DFT results

compound, symmetry, case, theory, remark, result, measured
Hf2CN, C2/m, -, LDA, -, density of states within about 0.2 eV of the Fermi level 0.221 states/eV per atom, -
ordered Ge0.875Si0.125, P3m1, -, PBEsol, -, shear modulus (Hill average) 49.99 GPa; Young's modulus (Hill average) 121.5 GPa; elastic constant C11 143.6 GPa; elastic constant C12 40.34 GPa; elastic constant C13 27.92 GPa; elastic constant C33 158.9 GPa, -
magnesium hafnium oxide (MgHfO3), I4/mcm, -, PBE, -, volume 12.4 Å³/atom, -
PdAgSn8 intermetallic, C222, -, MACE-MPA-0 (machine-learned potential), without LO-TO splitting, highest zone-center phonon 138 cm-1, -
cesium scandium chloride (CsScCl4), R-3m, -, SevenNet-l3i5 (machine-learned potential), -, volume 30.9 Å³/atom, -
TiSi4C5, R3m, "+2% (0001) biaxial strain, out-of-plane dimension fixed", PBEsol, -, "hole mass (harmonic mean over directions) 0.786 m_e; energy relative to the unstrained cell 13.91 meV/atom; mean in-plane stress, positive in tension 9.904 GPa", -
tantalum silicide (TaSi2), I4/mmm, -, PBE, -, elastic constant C13 102.0 GPa; elastic constant C33 408.8 GPa; elastic constant C44 182.9 GPa; Poisson's ratio (Hill average) 0.190; longitudinal speed of sound in a polycrystal 6.446 km/s; transverse speed of sound in a polycrystal 3.987 km/s, "TaSi2 (P6222): Poisson's ratio = 0.19 (295 K, resonant ultrasound)"
AsSbSe2Te, -, atomically thin sheet, HSE06, -, theoretical band gap 1.19 eV, -
ordered Si0.5Ge0.5, P-6m2, under biaxial strain of -1.6% in the (0001) plane, LDA, doubtful: the gap is so narrow that the bands may be crossed or inverted, theoretical smallest direct gap 0.676 eV, -
Be3MgO4, I-42m, -1% biaxial strain in the (100) plane, PBE0, -, theoretical band gap 8.52 eV, -
Cr2MnFe intermetallic, P4/mmm, -, PET-OMat-S (machine-learned potential), -, formation energy 0.10 eV/atom, -
ordered Cd0.5Zn0.5Te, R3m, under biaxial strain of -0.75% in the (0001) plane, MACE-MPA-0 (machine-learned potential), -, lowest optical phonon at the zone centre (negative if imaginary) 31.89 cm⁻¹, -
ordered AlTe0.25Se0.5S0.25, P3m1, under biaxial strain of +0.75% in the (0001) plane, LDA, -, "energy relative to the unstrained cell 1.015 meV/atom; mean in-plane stress, positive in tension 0.850 GPa", -
Cs2CdSe2O6, R-3m, -, revTPSS, -, volume 19.0 Å³/atom, "volume = 18.52 Å³/atom (298 K, diffraction)"
gallium indium nitride (Ga5InN6), P3m1, -, r2SCAN, -, electron effective mass 0.14 m_e, -
tin zirconium selenide (Sn3ZrSe8), P-3m1, -, PBE+D3(BJ), -, theoretical smallest direct gap 0.757 eV, -